DFT results

| compound | space group | lab value | functional | electronic band gap at the r2SCAN level without SOC [eV] |
|---|---|---|---|---|
| Tl2TiBr5Cl | I4mm | - | r2SCAN | 1.60 |
| KAuBr4 | P21/c | - | r2SCAN | 0.97 |
| Sr2AcPaN4 | P2/m | - | r2SCAN | 0.82 |
| Cs2Ti5O11 | C2/m | - | r2SCAN | 3.43 |
| RbGeClF2 | P21/m | - | r2SCAN | 3.87 |
| Tl2Bi2SnS6 | P-31m | - | r2SCAN | 0.21 |
| riotintoite (Al(SO4)(OH)·3H2O) | - | - | r2SCAN | 6.42 |
| L-Mg2NF | - | - | r2SCAN | 2.91 |
| CsPbBiCl6 | P312 | - | r2SCAN | 3.96 |
| LiCaPO4 | P31c | - | r2SCAN | 5.79 |
| Sr3Ga2P4 | Pnnm | - | r2SCAN | 0.81 |
| FePTe | P21/c | - | r2SCAN | 1.04 |
| nowackiite (Cu6Zn3As4S12) | - | - | r2SCAN | 0.92 |
| C10H15As5Cu2FeI2 | P-1 | - | r2SCAN | 1.75 |
| C12H12AlCl2N | P21 | - | r2SCAN | 3.27 |
| Zn2TeSe | R3m | ZnSe0.5Te0.5 (alloy, F-43m): band gap 2.3 eV | r2SCAN | 1.07 |
| Li2Cu2TiS4 | I-42m | - | r2SCAN | 1.84 |
| NaGa3O2F6 | P-3m1 | - | r2SCAN | 4.98 |
| Y7Cu3Te12 | P1 | - | r2SCAN | 0.69 |
| C10H15NO3 | P21 | - | r2SCAN | 5.10 |
| RbCuCdSe2 | Cmme | - | r2SCAN | 1.98 |
| β-BeCl2 | - | - | r2SCAN | 7.05 |
| Th3P4-type Hf3N4 | - | band gap 1.8 eV (at an unstated temperature, by x-ray absorption and emission) | r2SCAN | 1.36 |
| CsCdPO4 | P21 | - | r2SCAN | 3.59 |